First-principles data

SevenNet-l3i5 (machine-learned potential) run on TlIn2P3 (P3m1), +3% uniaxial strain along [1-100] finished: softest optical mode frequency at q = 0 (negative if unstable) = 44.46 cm-1
DFT (PBEsol) run on Ti3SiSe8 (C2/m), -1.6% biaxial strain in the (100) plane finished: cell parameter a = 11.23 Å, unit-cell edge length b = 7.016 Å, c = 6.164 Å, volumetric mass density = 5.495 g/cm³, mean nearest-neighbour (NN) spacing = 2.467 Å, minimum first-shell distance around Ti = 2.460 Å
optB88-vdW run on GaBP2 (P-4m2) finished: volume = 16.3 Å^3/atom
PW91 run on GaAlO3 (R3c), +1% biaxial strain in the (0001) plane finished: harmonic average of the effective mass of holes over crystal directions = 1.601 m₀
HSE06@PBE run on HfZrO4 (Pc), +1.6% biaxial strain in the (001) plane finished: calculated energy gap = 5.77 eV
DFT (LDA) run on Ti2PtS2Se4 (P3m1) finished: calculated energy gap = 0.00 eV
rev-vdW-DF2 run on CdSiSb2 (P4/mmm) finished: density of states within about 0.2 eV of the Fermi energy = 0.466 states/eV per atom
DFT (r2SCAN) run on ordered Sn0.5Ge2.5N4 (Pm), -3.6% biaxial strain in the (001) plane, other dimensions held finished: mean nearest-neighbour (NN) spacing = 1.822 Å, minimum first-shell distance around Sn = 1.958 Å, first-shell Sn bond distance (max.) = 2.024 Å
PET-OMat-S (machine-learned potential) run on rock-salt ScN, -1% biaxial strain in the (001) plane finished: volume = 11.4 Å^3/atom [observed: unstrained ScN (Fm-3m): volume 11.46 Å³/atom (diffraction)]
DFT (PBE) run on B3P2Sb (Imm2) finished: volumetric mass density = 4.381 g/cm³, mean nearest-neighbour (NN) spacing = 2.006 Å, cell parameter a = 3.372 Å, unit-cell edge length b = 10.13 Å, c = 4.798 Å, average nearest-neighbor distance at the 4-coordinate B site = 2.078 Å
DFT (PBEsol) run on MnFeNi2 (C2/m), +2% uniaxial strain along [100] (remark: not the ground state) finished: density of states within about 0.2 eV of the Fermi energy = 1.515 states/eV per atom, Fermi velocity averaged over the Fermi surface = 2.207 10⁵ m/s, near-EF spin polarization = 5.69 %, max. atomic spin moment ms = 2.170 μ_B
PET-OMat-S (machine-learned potential) run on Mn2CO (R-3m) finished: polycrystalline shear modulus in the Voigt-Reuss-Hill approximation = 53.96 GPa, VRH-averaged elastic modulus E = 139.5 GPa, elastic stiffness c11 = 189.6 GPa, elastic stiffness c12 = 56.85 GPa, elastic stiffness c13 = 77.97 GPa, elastic stiffness c33 = 208.2 GPa
DFT (PBE) run on Zr2N2S (P-3m1) finished: softest optical mode frequency at q = 0 (negative if unstable) = 152.7 cm-1
AM05+SOC run on beta-ZnPd (P4/mmm), on the lattice of FePd finished: density of states within about 0.2 eV of the Fermi energy = 0.280 states/eV per atom, Fermi velocity averaged over the Fermi surface = 10.02 10⁵ m/s
DFT (r2SCAN) run on wurtzite AlN (P63mc), -4.5% uniaxial strain along [11-20] finished: harmonic average of the effective mass of holes over crystal directions = 0.814 m₀
PBE+U run on hexagonal perovskite Ba3Cr2WO9 finished: cell parameter a = 5.783 Å, c = 14.25 Å [observed: a = 5.75, c = 14.3 Å (hexagonal BaTiO3 type)]
DFT (PBEsol) run on SrAg2Si2 (I4/mmm) finished: density of states within about 0.2 eV of the Fermi energy = 0.297 states/eV per atom
PET-OMat-S (machine-learned potential) run on FePtPdNi (Pmmm), at 16 GPa finished: volume = 12.5 Å^3/atom
DFT (LDA) run on trigonal Te (P3121) finished: volume = 31.0 Å^3/atom [observed: volume 33.99 Å³/atom (diffraction)]
DFT (r2SCAN) run on B3 BeTe finished: volume = 22.7 Å^3/atom
DFT (PBE) run on NbAsI (Cm), -3% uniaxial strain along [100] finished: calculated energy gap = 0.00 eV
DFT (PBEsol) run on LaScO3 (P-3m1) (remark: doubtful: it includes the strain energy of another functional's geometry) finished: ΔHf = -3.39 eV/atom
DFT (PBE) run on CoNi4Al5 (P4/mmm), -0.5% uniaxial strain along [100] finished: calculated energy gap = 0.00 eV
DFT (PBEsol) run on Ca2TiSnO6 (Pmm2) finished: cell parameter a = 3.919 Å, unit-cell edge length b = 7.800 Å, c = 4.102 Å, volumetric mass density = 4.538 g/cm³, mean nearest-neighbour (NN) spacing = 2.012 Å, minimum first-shell distance around O = 1.790 Å